[HSE06] WMoS2SeTe [P3m1], neutral Te vacancy (site 2 of 2), 36-atom cell: theoretical maximum bandgap in the neighbourhood of the Fermi energy = 0.218 eV, theoretical E_LUMO − E_HOMO = 0.218 eV
[HSE06] Sr2CoReO6 [P21/c], neutral Re vacancy, 40-atom cell (remark: not the ground state): theoretical maximum bandgap in the neighbourhood of the Fermi energy = 0.942 eV, theoretical E_LUMO − E_HOMO = 0.518 eV, cell spin magnetic moment = 11 μ_B, maximum spin magnetic moment on a single atom = 2.925 μ_B
[GW (G0W0 from HSE06)] Ni₂GeO₄ [Fd3̄m]: theoretical maximum bandgap in the neighbourhood of the Fermi energy = 4.478 eV, theoretical E_LUMO − E_HOMO = 4.478 eV
[DD-r²SCANH] W₂CrS₄Se₂ [P3m1], neutral Se_W defect (site 2 of 2), 36-atom cell (remark: doubtful: a hybrid seldom loses a moment, so this one has probably kept a false state from its start): theoretical maximum bandgap in the neighbourhood of the Fermi energy = 0.624 eV, theoretical E_LUMO − E_HOMO = 0.624 eV, cell spin magnetic moment = 0.000 μ_B, maximum spin magnetic moment on a single atom = 2.441 μ_B
[HSE06] BaAg2SiSTe3 [Cm], Ga substituting for Si, 1 in 4: theoretical maximum bandgap in the neighbourhood of the Fermi energy = 1.286 eV, theoretical E_LUMO − E_HOMO = 0.000 eV
[HSE06] Cd₂Hg₃Zn₂Te₇ [Cm], Cl_Te defect (site 3 of 7), 1 in 21: theoretical maximum bandgap in the neighbourhood of the Fermi energy = 0.370 eV, theoretical E_LUMO − E_HOMO = 0.000 eV
[HSE06] CdSO4 [Cmcm]: theoretical maximum bandgap in the neighbourhood of the Fermi energy = 5.040 eV, theoretical E_LUMO − E_HOMO = 5.040 eV
[DD-RSH-CAM] H₄NI phase III: theoretical maximum bandgap in the neighbourhood of the Fermi energy = 6.109 eV, theoretical E_LUMO − E_HOMO = 6.109 eV
[HSE06] AgS₂ [P2/c], neutral Oᵢ defect, 24-atom cell: theoretical maximum bandgap in the neighbourhood of the Fermi energy = 1.283 eV, theoretical E_LUMO − E_HOMO = 0.000 eV
[HSE06] ordered Cd₀.₇₅Zn₀.₂₅S₀.₁₂₅Se₀.₈₇₅ [P3m1], neutral V_Cd defect (site 4 of 6), 48-atom cell: theoretical maximum bandgap in the neighbourhood of the Fermi energy = 1.139 eV, theoretical E_LUMO − E_HOMO = 0.000 eV, maximum spin magnetic moment on a single atom = 0.078 μ_B
[LAK] GaAl₂As₃ [Pm], neutral Al_As defect (site 6 of 6), 24-atom cell (remark: doubtful): theoretical maximum bandgap in the neighbourhood of the Fermi energy = 0.861 eV
[r²SCAN+D3(BJ)] perovskite CdSnO₃, Nb_Sn defect, 1 in 8: theoretical maximum bandgap in the neighbourhood of the Fermi energy = 1.822 eV, theoretical E_LUMO − E_HOMO = 0.000 eV; vs experimental value: undoped CdSnO3 (Pnma): optical gap = 3.0 eV (at an unstated temperature)
[HSE06] RbInW₂O₈ [P3̄m1], P_O defect (1-fold site), 12.5% P: theoretical maximum bandgap in the neighbourhood of the Fermi energy = 2.546 eV, theoretical E_LUMO − E_HOMO = 0.000 eV, cell spin magnetic moment = 1 μ_B, maximum spin magnetic moment on a single atom = 0.366 μ_B
[TPSSh] B-Nb2O5 [C2/c], V substituting for Nb, 1 in 8: theoretical maximum bandgap in the neighbourhood of the Fermi energy = 3.320 eV, theoretical E_LUMO − E_HOMO = 3.320 eV; vs experimental value: undoped Nb2O5 (Pbam): band gap = 3.35 eV (powder, diffuse reflectance)
[LDA] LiF2H [R-3m], neutral Li vacancy, 32-atom cell: theoretical maximum bandgap in the neighbourhood of the Fermi energy = 7.982 eV, theoretical E_LUMO − E_HOMO = 0.000 eV
[HSE06] melilite-type Be₂Y₂SiO₇: theoretical maximum bandgap in the neighbourhood of the Fermi energy = 7.002 eV, theoretical E_LUMO − E_HOMO = 7.002 eV
[DD-r²SCANH] K₄MnCl₆ [Im3̄m]: theoretical maximum bandgap in the neighbourhood of the Fermi energy = 7.070 eV, theoretical E_LUMO − E_HOMO = 7.070 eV, maximum spin magnetic moment on a single atom = 4.688 μ_B
[r2SCAN] monoclinic WO3 [P21/c]: theoretical maximum bandgap in the neighbourhood of the Fermi energy = 2.102 eV, theoretical E_LUMO − E_HOMO = 2.102 eV; vs experimental value: band gap = 2.8 eV (approximate)
[vdW-DF2] Cs₂Li₂ZrSe₄ [C222]: theoretical maximum bandgap in the neighbourhood of the Fermi energy = 2.531 eV, theoretical E_LUMO − E_HOMO = 2.531 eV
[HSEsol] LiGaSi₂O₆ [C2/c]: theoretical maximum bandgap in the neighbourhood of the Fermi energy = 6.379 eV, theoretical E_LUMO − E_HOMO = 6.379 eV
[HSE06] Cu₃P₂O₈ [R3], Si_P defect (site 2 of 2), 1 in 4 (remark: not the ground state; doubtful): theoretical maximum bandgap in the neighbourhood of the Fermi energy = 2.515 eV
[LDA] InGaZnO₄ [R3m], Sc_Ga defect, 1 in 7: theoretical maximum bandgap in the neighbourhood of the Fermi energy = 1.362 eV, theoretical E_LUMO − E_HOMO = 1.362 eV; vs experimental value: undoped InGaZnO4 (phase not stated): band gap = 3.4 eV
[DD-RSH-CAM+SOC] Ga₄Al₃P₇ [Imm2]: theoretical maximum bandgap in the neighbourhood of the Fermi energy = 2.243 eV, theoretical E_LUMO − E_HOMO = 2.243 eV
[HSE06] WAlO₄ [C2/m], B_O defect (site 2 of 3), 1 in 24: theoretical maximum bandgap in the neighbourhood of the Fermi energy = 1.550 eV, theoretical E_LUMO − E_HOMO = 1.550 eV, cell spin magnetic moment = 1 μ_B, maximum spin magnetic moment on a single atom = 0.497 μ_B